## AlNaNi2RbRh2Si3 (space group No. 99)
RPA on RPBE's orbitals, for r2SCAN+rVV10's lowest face results
E_surf (RPA): 0.16 J/m2

## BPt3 (space group No. 182)
r²SCAN results
average volume per atom: 13.7 A^3/atom

## Ag3As2O7 (100) (space group No. 62)
r²SCAN results
remark: perhaps lowered by a distortion
surface energy per unit area: 0.41 J/m2

## AgHgO4V (space group No. 62)
r²SCAN results
average volume per atom: 14.3 A^3/atom
experiment: AgHgO4V (C2): volume = 14.04 Å³/atom (293 K, diffraction)

## Hf2N5Sc2Zr (space group No. 139)
r²SCAN results
incompressibility: 252 GPa

## Ge4Mn3Pd (space group No. 146)
r²SCAN results
remark: the magnetic order is undecided
net spin moment: 0.00 μB per atom

## Tb3Co2Ge3 (space group Cmcm)
r²SCAN results
incompressibility: 98 GPa

## RaSn2O5 (space group P-1), (001) surface
r²SCAN results
semi-local DFT ionization potential (IP): 3.75 eV
electron affinity (semilocal DFT): 1.12 eV

## IrRe2O6 (space group P42/mnm)
r²SCAN results
net spin moment: 0.00 μB per atom

## K2Ca7 (space group P-3m1)
r2SCAN+rVV10 results
average volume per atom: 47.2 A^3/atom

## TeO2 (space group I41/a)
r2SCAN+rVV10 results
average volume per atom: 14.7 A^3/atom
experiment: TeO2 (P41212): volume = 14.66 Å³/atom (diffraction)

## O8SSb2Te (space group No. 2), point defect H_{i}
the study of a defect in DD-RSH-CAM (with r2SCAN's lattice and size correction) results
DD-RSH-CAM formation energy of H_i⁺ at the VBM referenced to H2 gas: -2.65 eV

## Zn2Sn2SbAs3 (space group C2)
HSE06 results
calculated min. direct gap: 0.51 eV

## Al3Co4Y5 (space group No. 26)
r²SCAN results
calculated energy band gap: 0.00 eV

## Cd4Co2Ir9Ta3 (space group No. 65)
r²SCAN results
shear modulus: 78 GPa
elastic modulus (E): 204 GPa

## LaO9Ta3 (space group No. 11)
HSE06 results
calculated min. direct gap: 4.80 eV
calculated E_gap with SO coupling: 4.66 eV
experiment: LaO9Ta3 (perovskite): band gap = 3.87 eV